Simulation summary

Task: estimate the DFT-PBEsol result for Pb4HfZrSn2O12 in Amm2.
Answer: volume 14.0 Å³ per atom

Task: estimate the MACE-MPA-0 (machine-learned potential) result for rocksalt HfN.
Answer: volume 11.6 Å³ per atom
When it is measured, the volume is 11.53 Å³/atom (diffraction).

Task: estimate the r²SCAN+D3(BJ)-ATM result for LiH in Fm-3m, No. 225.
Answer: volume 7.8 Å³ per atom
Experimentally, it has a volume of 8.16 Å³/atom (diffraction).

Task: estimate the DFT-PBE result for BaScAlB2O7 in R3, No. 146.
Answer: volume 16.5 Å³ per atom